Within GGA-PBE, trigonal Ga$_{4}$PAsSb$_{2}$ in P3m1 is found to have a volume of 26.2 Å³/atom. orthorhombic SiGe in Ama2 (under uniaxial strain of +0.8% in the [100] direction) was studied in r²SCAN, where its longest distance from Si to its first shell of neighbours equals 2.420 Å and its mean transverse strain equals -0.148 %. Within r2SCAN+rVV10, Nb4WCN4 in R3m is found to have a density of states within about 0.2 eV of the Fermi level of 0.391 states/eV per atom. Within GGA-PBEsol, a sheet of TiHf2S6 is found to have an ionization potential of 6.08 eV. NaLaFeTaO6 in F-43m was studied in revTPSS, where its density of states within about 0.2 eV of the Fermi level equals 0.380 states/eV per atom, its spin polarisation near the Fermi level equals -100 % and its largest spin moment on one atom equals 0.890 μB. AlB2-type VB2 in P6/mmm (-3% biaxial strain in the (0001) plane) was studied in r²SCAN (remark: without LO-TO splitting), where its highest zone-center phonon equals 1050 cm-1. Within GGA-PBEsol, tetragonal LuAgS$_{2}$ in I4$_{1}$/amd ((100) in-plane biaxial strain of -1.6%) is found to have a calculated band gap of 0.67 eV. hexagonal Zn$_{3}$VN$_{3}$ in P6$_{3}$/mmc was studied in WC, where its electron effective mass equals 0.16 m_e. trigonal CaCd$_{2}$As$_{2}$ in P$\bar{3}$m1 was studied in B3LYP, where its calculated smallest direct gap equals 1.518 eV. Within GGA-PBEsol, ZrO2 in P42/nmc (+3.6% biaxial strain in the (001) plane) is found to have an energy relative to the unstrained cell of 47.37 meV/atom and a mean in-plane stress, positive in tension of 18.11 GPa. Within PET-OMat-S (machine-learned potential), monoclinic La$_{3}$Al$_{3}$N$_{2}$O$_{6}$ in Cm (under uniaxial strain of -2.4% in the [001] direction) is found to have an energy relative to the unstrained cell of 4.276 meV/atom and a uniaxial stress, positive in tension of -3.752 GPa. Experiment gives unstrained Fe3Si (DO3 ordered, Fm-3m) an ordered moment of 1.35 μB (for Fe, polarized neutron diffraction). cubic Fe$_{3}$Si in Pm$\bar{3}$m (constrained to the Fe$_{3}$Ge lattice) was studied in r²SCAN, where its density of states within about 0.2 eV of the Fermi level equals 0.411 states/eV per atom, its mean Fermi velocity equals 5.146 10⁵ m/s, its spin polarisation near the Fermi level equals 1.00 % and its largest spin moment on one atom equals 2.712 μB. cubic Sr$_{2}$TiMnO$_{6}$ in Fm$\bar{3}$m was studied in DFT-LDA (remark: doubtful), where its hole mass (harmonic mean over directions) equals 2.672 m_e. Within GGA-PBEsol, a two-dimensional structure of Sc$_{2}$Se$_{2}$Te (biaxial strain ε$_{∥}$ = +2.4%) is found to have an electron effective mass of 0.81 m_e. Within r²SCAN, orthorhombic Ba$_{2}$GeO$_{4}$ in Pnma (constrained to the Ba$_{2}$SiO$_{4}$ lattice) is found to have a calculated smallest direct gap of 5.297 eV. TiMoN2 in P-3m1 was studied in GGA-PBEsol, where its formation energy equals -1.21 eV/atom.